SrRh2 (Fd-3m): calculated and measured properties

### Debye temperature
| source | value | notes |
|---|---|---|
| r²SCAN | 275 K | calculated |
| PET-OMAD-S (machine-learned potential) | 282.4 K | calculated |
| GGA-PBEsol | 285.6 K | calculated |
| expt. | 237 K | calorimetric, T³ term of the low-temperature heat capacity |

### Lattice constant a
| source | value | notes |
|---|---|---|
| GGA-PBEsol | 7.626 Å | calculated |
| r²SCAN | 7.691 Å | calculated |
| expt. | 7.695 Å | MgCu2 type, sintered under argon |
| expt. | 7.706 Å | C15 |

### Density
| source | value | notes |
|---|---|---|
| GGA-PBEsol | 8.79 g/cm³ | calculated |
| r²SCAN | 8.56 g/cm³ | calculated |
| r2SCAN+rVV10 | 8.68 g/cm³ | calculated |
| GGA-PBE | 8.37 g/cm³ | calculated |
| expt. | 8.605 g/cm³ | Cu2Mg type (C15) |

### Band gap
| source | value | notes |
|---|---|---|
| revPBE | 0.00 eV | calculated |
| PW91+SOC | 0.00 eV | calculated |
| GGA-PBEsol | 0.00 eV | calculated |
| MS2 | 0.00 eV | calculated |
| RPBE | 0.00 eV | calculated |
| PBEsol+SOC | 0.00 eV | calculated |
| r²SCAN | 0.00 eV | calculated |
| GGA-PBE | 0.00 eV | calculated |
| HSE | 0.00 eV | calculated |
| LDA | 0.00 eV | calculated |
| r2SCAN+SOC | 0.00 eV | calculated |
| WC | 0.00 eV | calculated |
| r2SCAN+rVV10 | 0.00 eV | calculated |
| expt. | 0 eV | a metal, no gap |